First-principles data

Compound; Symmetry; Case; Theory; Remark; Volume [Å³ per atom]; lab value
In2AlP3; I-4m2; -; PET-OMat-S (machine-learned potential); -; 24.4; -
HfZrO4; P-4m2; -1.2% biaxial strain parallel to (001); BLYP; -; 11.6; -
Ti4NbN5; I4/m; -3% biaxial strain parallel to (001); PET-OMat-S (machine-learned potential); -; 9.5; -
TaS2; R-3m; -0.5% biaxial strain parallel to (0001); PBE+D3(BJ); -; 18.6; unstrained TaS2 (Fmm2): volume = 35.06 Å³/atom (diffraction)
Sr2HfSnO6; P4/mmm; -; PET-MAD-S 1.6 (machine-learned potential); -; 13.7; -
alpha-ZnP2; P4_32_12; -; PET-OMat-S (machine-learned potential); -; 20.2; volume = 19.99 Å³/atom (diffraction)
CuPt-ordered InGaAs2; -; +2.4% biaxial strain parallel to (0001); PET-OMat-S (machine-learned potential); -; 27.8; -
Pd2Ga; P-62m; -; rSCAN; -; 14.7; Pd2Ga (Pnma): volume = 14.43 Å³/atom (295 K, diffraction)
Sr2GaTaO6; Fm-3m; +2% biaxial strain in the (110) plane; DFT (PBEsol); -; 12.6; unstrained Sr2GaTaO6 (I4/m): volume = 12.27 Å³/atom (298 K, diffraction)
RuO2; P42/mnm; at 1.5 GPa; GFN1-xTB (tight binding); -; 10.5; RuO2 (P42/mnm) at ambient pressure: volume = 10.45 Å³/atom (diffraction)
LiMnAs; P4/nmm; +0.5% biaxial strain in the (001) plane; PET-OMat-S (machine-learned potential); -; 15.8; unstrained LiMnAs (P4/nmm): volume = 18.72 Å³/atom (diffraction)
α-quartz SiO2; P3121; -; DFT (PBEsol); -; 12.8; volume = 12.56 Å³/atom (diffraction)
Ba2YInSe5; Cmc21; -1% biaxial strain in the (001) plane; PET-MAD-S 1.6 (machine-learned potential); -; 30.1; unstrained Ba2YInSe5 (Cmc21): volume = 29.37 Å³/atom (153 K, diffraction)
Mg3SSe2; P3m1; -; PET-MAD-S 1.6+D3(BJ) (machine-learned potential); -; 24.7; -
Fe3CoPdNi; Amm2; -; PET-OMat-S (machine-learned potential); -; 12.1; -
GdMn2Ge2; I4/mmm; -; PET-OMat-S (machine-learned potential); -; 16.9; -
Zn4S3Se; P3m1; -; WC; -; 19.9; -
HfSn3O6; P4/mmm; pressurized to 4 GPa; revTPSS; -; 13.4; -
rock-salt TiN; -; -; r²SCAN+SOC; -; 9.5; volume = 9.49 Å³/atom (diffraction)
Li2TaNbO6; R3; -1.5% biaxial strain in the (0001) plane; DFT (PBE); -; 11.2; -
RbO4Cl; Cmcm; -; MACE-MPA-0 (machine-learned potential); -; 20.6; RbO4Cl (Pnma): volume = 16.82 Å³/atom (diffraction)
rock-salt NaBr; -; -; DFT (r2SCAN); -; 26.4; volume = 26.64 Å³/atom (diffraction)
NiFeCr4S8; F-43m; -; MACE-MPA-0 (machine-learned potential); not the ground state; 16.8; -
β-Si3N4; P6_3/m; relaxed from P63; CHGNet 0.3.0 (machine-learned potential); -; 10.6; volume = 10.39 Å³/atom (150 K, diffraction)
Sr2ZrTiO6; P4/mmm; pressurized to 4 GPa; DFT (PBEsol); -; 12.7; -
CdZnTe2; P3m1; -; PBE+D3(BJ); -; 31.8; -
AgInOS; P3m1; at 4 GPa; PET-OMat-S (machine-learned potential); -; 19.2; -
Ga2S2Se; Imm2; +1.2% biaxial strain parallel to (100); PET-MAD-S 1.6 (machine-learned potential); -; 23.4; -
Sc2Ge3Te6; R3m; -; DFT (LDA); -; 26.8; -
IrCoGeSi; P21; +2% uniaxial strain along [001]; PET-OMat-S (machine-learned potential); -; 13.4; -
Pb6S5Se; C2/m; +1.5% biaxial strain parallel to (100); PET-OMat-S (machine-learned potential); -; 28.1; -
Li2O; Pn-3m; -; DFT (PBE); -; 12.1; Li2O (Fm-3m): volume = 8.23 Å³/atom (diffraction)